{"compound": "CuAu-I AlGaAs2", "system": "uniaxially strained by -1.2% along [001]", "method": "PBE+D3(BJ)", "average volume per atom [Å3/atom]": 22.9}
{"compound": "HfRu intermetallic", "space_group": "Pm-3m, cubic", "system": "same cell size and shape as TiRu", "method": "r2SCAN meta-GGA", "near-Fermi-level density of states (DOS, window half-width ≈ 0.2 eV) [states/eV per atom]": 0.201, "average band velocity magnitude at EF [10⁵ m/s]": 8.988, "orientationally averaged unscreened plasma frequency [eV]": 5.801, "direction-averaged resistivity scaling figure of merit (ρ0λ) [10⁻¹⁶ Ω m²]": 14.24}
{"compound": "YTaS4 (yttrium tantalum sulfide)", "space_group": "P2/c, monoclinic", "method": "GGA-PBEsol", "remark": "doubtful", "εs": 22.2}
{"compound": "cubic CdTe", "system": "-2.4% (001) biaxial strain", "method": "GGA-PBE", "hole effective mass mh* harmonically averaged over directions [m₀]": 0.130, "strain energy per atom [meV/atom]": 5.094, "average in-plane stress (σxx + σyy)/2 (tensile > 0) [GPa]": -0.946, "measured": "unstrained CdTe (zincblende, F-43m): hole mass = 0.63 m_e (300 K)"}
{"compound": "Mo3Ag intermetallic", "space_group": "Pm-3m, cubic", "method": "GGA-PBE", "lowest optical phonon frequency at Γ (imaginary shown as negative) [cm^-1]": 147.4}
{"compound": "TiTaVAl5 intermetallic", "space_group": "P4/mmm, tetragonal", "method": "GGA-PBEsol", "near-Fermi-level density of states (DOS, window half-width ≈ 0.2 eV) [states/eV per atom]": 0.445, "Voigt–Reuss–Hill shear modulus [GPa]": 81.50, "Young's modulus (Voigt–Reuss–Hill average) [GPa]": 202.6, "elastic stiffness constant C11 [GPa]": 197.2, "elastic stiffness constant C12 [GPa]": 134.1, "elastic stiffness constant C13 [GPa]": 73.11}
{"compound": "CdLiPS4", "space_group": "I-4, tetragonal", "method": "GGA-PBEsol", "formation enthalpy [eV per atom]": -0.63}
{"compound": "ZB InAs", "system": "external pressure of 4.5 GPa", "method": "GGA-PBE", "isotropic aggregate VP [km s⁻¹]": 4.234, "transverse sound velocity vt of the polycrystalline aggregate [km s⁻¹]": 2.104, "elastic-constant Debye temperature TD [K]": 233.0, "measured": "InAs (F-43m) at ambient pressure: longitudinal speed of sound = 4.28 km/s, transverse speed of sound = 2.35 km/s; InAs (sphalerite, F-43m) at ambient pressure: Debye temperature = 249 K"}
{"compound": "zinc-blende AlN", "method": "DFT-LDA", "polycrystalline Poisson's ratio ν (Hill average)": 0.262, "isotropic aggregate VP [km s⁻¹]": 10.58, "transverse sound velocity vt of the polycrystalline aggregate [km s⁻¹]": 6.006, "elastic-constant Debye temperature TD [K]": 914.0, "measured": "AlN (P63mc): Poisson's ratio = 0.24 (ceramic, 298 K, hot-pressed), longitudinal speed of sound = 10.4 km/s; AlN (wurtzite, P63mc): transverse speed of sound = 6333 m/s, Debye temperature = 1150 K"}
{"compound": "HfNbC2", "space_group": "I41/amd", "method": "r2SCAN meta-GGA", "near-Fermi-level density of states (DOS, window half-width ≈ 0.2 eV) [states/eV per atom]": 0.259, "Voigt–Reuss–Hill shear modulus [GPa]": 211.0, "Young's modulus (Voigt–Reuss–Hill average) [GPa]": 505.7, "elastic stiffness constant C11 [GPa]": 614.2, "elastic stiffness constant C12 [GPa]": 112.3, "elastic stiffness constant C13 [GPa]": 117.1}
{"compound": "Be", "space_group": "P63/mmc", "method": "PET-OMAD-S (machine-learned potential)", "average volume per atom [Å3/atom]": 7.8, "measured": "volume = 8.11 Å³/atom (diffraction)"}
{"compound": "2H-SnS2", "space_group": "P-3m1, trigonal", "system": "+0.5% (0001) biaxial strain", "method": "PBE+D3(BJ)", "lattice strain Δd/d0 of the (0001) planes [%]": -0.469}
{"compound": "B3 AlP", "system": "-1.6% (110) biaxial strain", "method": "GGA-PBEsol", "average volume per atom [Å3/atom]": 20.0}
{"compound": "3C-SiC", "system": "uniaxially strained by +2.4% along [110]", "method": "GFN1-xTB (tight binding)", "average volume per atom [Å3/atom]": 11.4, "measured": "unstrained SiC (F-43m): volume = 10.35 Å³/atom (diffraction)"}
{"compound": "hexagonal MgB2", "system": "external pressure of 20 GPa", "method": "GGA-PBEsol", "volume change [%]": -10.54}
{"compound": "TaW3 intermetallic", "space_group": "Pm-3m, cubic", "system": "same cell size and shape as TaCo3", "method": "r2SCAN meta-GGA", "average nearest-neighbor distance ⟨dNN⟩ [angstrom]": 2.547, "average distance from the W site to its 12 nearest neighbors [angstrom]": 2.547}